{"formula": "Ti5V3C2N2", "sg": "Cm", "xc": "HSE06", "density of states within about 0.4 eV of the Fermi energy [states/eV per atom]": 0.398}
{"formula": "orthorhombic ScCu2Ag3", "sg": "Imm2", "xc": "MS2", "density of states within about 0.4 eV of the Fermi energy [states/eV per atom]": 0.530}
{"formula": "Zr4S7Se", "case": "substitutional I impurity at the S site (I_S) (site 3 of 3) in a sheet, substitution level 1/21", "xc": "LDA", "calculated largest spacing between adjacent energy levels near the Fermi level [eV]": 0.994, "calculated energy gap between occupied and unoccupied states [eV]": 0.000}
{"formula": "monoclinic Au6In2Sn", "sg": "C2/m", "case": "neutral Au-site vacancy (V_Au) (next to 5 Au, 4 In and 1 Sn), 27-atom supercell, referenced to the pure elements", "xc": "BEEF-vdW", "remark": "doubtful: it includes the strain energy of another functional's geometry", "E_form [eV]": -0.11}
{"formula": "Au5CuBi4", "case": "slab cut parallel to the (110) plane, approximately 12 Å thick, with As on the outermost Bi sites", "xc": "HSE06", "calculated energy gap [eV]": 0.00}
{"formula": "(100)-oriented orthorhombic ZrNiGe surface", "sg": "Pnma", "case": "6.5 Å thick", "xc": "HSE06", "work function φ [eV]": 4.31}
{"formula": "monoclinic Zr4InN", "sg": "P2/m", "case": "neutral N-site vacancy (V_N), supercell of 24 atoms", "xc": "r2SCAN", "mean radial displacement of the defect's first coordination shell (positive outward) [Å]": 0.038, "largest host-atom relaxation distance [Å]": 0.073}
{"formula": "Sr2LaSbO6", "sg": "P21/c", "case": "neutral Sr vacancy, 40-atom cell", "xc": "DSH", "calculated largest spacing between adjacent energy levels near the Fermi level [eV]": 4.119, "calculated energy gap between occupied and unoccupied states [eV]": 2.308, "total magnetic moment per cell [Bohr magnetons]": 2, "max. atomic spin moment m_s [Bohr magnetons]": 0.795}
{"formula": "orthorhombic KMnF3", "sg": "Pnma", "expt.": "a = 5.888 Å (10 K, neutron powder diffraction, on the paper's own axes)", "xc": "HSE06", "remark": "not the ground state", "a-axis length [Å]": 5.940, "b-axis length [Å]": 8.415, "c [Å]": 5.951}
{"formula": "monoclinic Ta4IrPdNi2Si8", "sg": "Cm", "xc": "MACE-MPA-0 (machine-learned potential)", "remark": "doubtful: it relaxed to a cell whose proportions differ from the given one's by over 8%", "transverse acoustic velocity v_T in polycrystalline form [km s⁻¹]": 2.493, "Debye temperature (elastic) [K]": 339.9}
{"formula": "monoclinic CdIn2S2Se2", "sg": "C2", "case": "neutral In-site vacancy (V_In) (site 1 of 2), supercell of 35 atoms", "xc": "r2SCAN", "total magnetic moment per cell [Bohr magnetons]": 1, "max. atomic spin moment m_s [Bohr magnetons]": 0.179}
{"formula": "SrPtZn", "sg": "P4/nmm", "case": "neutral Sr vacancy, 24-atom cell", "xc": "PBEsol", "density of states within about 0.4 eV of the Fermi energy [states/eV per atom]": 0.347}
{"formula": "CaRuCuSi2", "case": "slab cut parallel to the (100) plane, approximately 8 Å thick, with La on the outermost Ca sites", "xc": "r2SCAN", "remark": "doubtful", "density of states within about 0.2 eV of the Fermi energy [states/eV per atom]": 0.478}
{"formula": "(010)-oriented orthorhombic Sr2CaIr surface", "sg": "Pnma", "case": "4.8 Å thick", "xc": "vdW-DF3-opt1", "work function φ [eV]": 2.76}
{"formula": "tetragonal SrPt2GaAl", "sg": "I-4m2", "xc": "MS0", "density of states within about 0.4 eV of the Fermi energy [states/eV per atom]": 0.442}
{"formula": "(100)-oriented orthorhombic La2Al2Ge surface", "sg": "Cmcm", "case": "6.1 Å thick", "xc": "PBEsol", "remark": "doubtful: the cells may differ in a second way, such as a distortion that only some of them made, so their differences needn't come from the stated change", "density of states within about 0.2 eV of the Fermi energy [states/eV per atom]": 0.697}
{"formula": "AgIn4Bi", "sg": "Pm", "case": "Pb substituting for In (site 3 of 4), 6.25% Pb", "xc": "PBEsol", "density of states within about 0.4 eV of the Fermi energy [states/eV per atom]": 0.409}
{"formula": "tetragonal ZrTaRu", "sg": "I4mm", "xc": "OFR2", "remark": "doubtful: it includes the strain energy of another functional's geometry", "formation energy per atom [eV atom⁻¹]": -0.37}
{"formula": "BeZnS2", "sg": "Pmn21", "xc": "PBEsol", "atomic volume [Å³/atom]": 16.6}
{"formula": "SrO", "sg": "P63/mmc", "case": "(10-11) surface, 14.9 Å film", "xc": "PBEsol", "ionization energy [eV]": 4.48}
{"formula": "Cu3Au-type PtNi3", "case": "substitutional Sc impurity at the Pt site (Sc_Pt), substitution level 1/8", "xc": "PBEsol", "a-axis length [Å]": 3.606, "average bond length at the dopant site (12 nearest neighbors) [Å]": 2.567, "volume change per atom [%]": 0.461}
{"formula": "monoclinic In8N7As", "sg": "Pm", "case": "neutral In-site vacancy (V_In) (site 8 of 8), supercell of 32 atoms", "xc": "PBEsol", "density of states within about 0.4 eV of the Fermi energy [states/eV per atom]": 0.103}
{"formula": "cubic CrNi7", "sg": "Fm-3m", "case": "substitutional Ag impurity at the Ni site (Ag_Ni) (next to 12 Ni), substitution level 1/28", "xc": "PBEsol", "substitutional energy [eV]": 1.01}
{"formula": "LiSnAs", "sg": "R-3m", "case": "(10-11) surface, 3.6 Å film", "xc": "PBEsol", "work function φ [eV]": 3.83}